DFT results

DFT-PBEsol gives Ca1 Pd5 (#191) a phonon-limited basal-plane resistivity at 300 K of 19.24 μΩ-cm, a c-axis resistivity due to electron-phonon scattering at 300 K of 14.40 μΩ-cm, an electron-phonon coupling constant λ of 0.374 and an electron MFP at 300 K of 6.759 nm.
DFT-r2SCAN gives hcp Zn (#194) ((0001) plane strained biaxially by +1.2%) a phonon-limited basal-plane resistivity at 300 K of 6.889 μΩ-cm, a c-axis resistivity due to electron-phonon scattering at 300 K of 5.104 μΩ-cm, an electron-phonon coupling constant λ of 0.409 and an electron MFP at 300 K of 16.89 nm. In experiments on unstrained Zn (P63/mmc), the electron–phonon coupling constant is 0.38 (by McMillan's formula, from measured Tc with mu* = 0.13). In experiments on unstrained Zn (hcp, P63/mmc), the resistivity is 6.16 μΩ cm (single crystal, along c, 293 K). In experiments on unstrained Zn (hexagonal, P63/mmc), the resistivity is 5.9 μΩ cm (single crystal, in the basal plane, 298 K).
DFT-PBEsol predicts that Hf1 N4 Ti3 (#123) has a phonon-limited basal-plane resistivity at 300 K of 19.73 μΩ-cm, a c-axis resistivity due to electron-phonon scattering at 300 K of 23.85 μΩ-cm, an electron-phonon coupling constant λ of 0.821 and an electron MFP at 300 K of 3.427 nm.
DFT-r2SCAN predicts that hexagonal ReB2 (P63/mmc) has a phonon-limited basal-plane resistivity at 300 K of 12.68 μΩ-cm, a c-axis resistivity due to electron-phonon scattering at 300 K of 2.980 μΩ-cm, an electron-phonon coupling constant λ of 0.230 and an electron MFP at 300 K of 17.68 nm.
DFT-PBEsol predicts that tetragonal Pt<sub>2</sub>Si has a phonon-limited basal-plane resistivity at 300 K of 4.698 μΩ-cm, a c-axis resistivity due to electron-phonon scattering at 300 K of 3.502 μΩ-cm, an electron-phonon coupling constant λ of 0.262 and an electron MFP at 300 K of 35.88 nm. When Pt2Si (I4/mmm) is measured, the resistivity is 35.2 μΩ cm (film, 295 K, four-point probe).
DFT-PBEsol gives N3 Ti1 Zr2 (#164) a phonon-limited basal-plane resistivity at 300 K of 17.41 μΩ-cm, a c-axis resistivity due to electron-phonon scattering at 300 K of 15.09 μΩ-cm, an electron-phonon coupling constant λ of 0.689 and an electron MFP at 300 K of 4.965 nm.
DFT-r2SCAN gives hcp Sc (P63/mmc) (at 4.5 GPa) a phonon-limited basal-plane resistivity at 300 K of 82.43 μΩ-cm, a c-axis resistivity due to electron-phonon scattering at 300 K of 32.31 μΩ-cm, an electron-phonon coupling constant λ of 0.693 and an electron MFP at 300 K of 1.802 nm. When Sc (P63/mmc) at ambient pressure is measured, the resistivity is 70.9 μΩ cm (in the basal plane, 295 K, handbook value). When Sc (α, P63/mmc) at ambient pressure is measured, the resistivity is 26.9 μΩ cm (single crystal, along c, 298 K).
DFT-PBEsol gives Ag1 Ti2 (#139) ((001) plane strained biaxially by +3%) a phonon-limited basal-plane resistivity at 300 K of 23.53 μΩ-cm, a c-axis resistivity due to electron-phonon scattering at 300 K of 15.35 μΩ-cm, an electron-phonon coupling constant λ of 0.250 and an electron MFP at 300 K of 8.498 nm.
DFT-PBEsol predicts that B2 C1 Ni2 Y1 (#139) (biaxially strained by -3% in the (001) plane, cell otherwise fixed) has a phonon-limited basal-plane resistivity at 300 K of 27.20 μΩ-cm, a c-axis resistivity due to electron-phonon scattering at 300 K of 29.81 μΩ-cm, an electron-phonon coupling constant λ of 0.656 and an electron MFP at 300 K of 4.445 nm. Experiment gives unstrained B2 C1 Ni2 Y1 (I4/mmm) a resistivity of 50 μΩ cm (polycrystal, 300 K, four-probe).
DFT-r2SCAN predicts that Nb2C (P-3m1) has a phonon-limited basal-plane resistivity at 300 K of 24.59 μΩ-cm, a c-axis resistivity due to electron-phonon scattering at 300 K of 20.47 μΩ-cm, an electron-phonon coupling constant λ of 0.207 and an electron MFP at 300 K of 12.98 nm. As measured, Nb2C (hcp, P63/mmc) has a resistivity of 65 μΩ cm (298 K).
DFT-PBEsol gives YNiBC (P4/nmm) a phonon-limited basal-plane resistivity at 300 K of 15.49 μΩ-cm, a c-axis resistivity due to electron-phonon scattering at 300 K of 16.36 μΩ-cm, an electron-phonon coupling constant λ of 0.188 and an electron MFP at 300 K of 16.80 nm.
DFT-PBEsol gives rutile-type OsO<sub>2</sub> a phonon-limited basal-plane resistivity at 300 K of 29.28 μΩ-cm, a c-axis resistivity due to electron-phonon scattering at 300 K of 33.85 μΩ-cm, an electron-phonon coupling constant λ of 0.529 and an electron MFP at 300 K of 6.621 nm. When OsO2 (P42/mnm) is measured, the resistivity is 16 μΩ cm (single crystal, 295 K) and the resistivity is 60 μΩ cm (single crystal, 300 K, approximate value).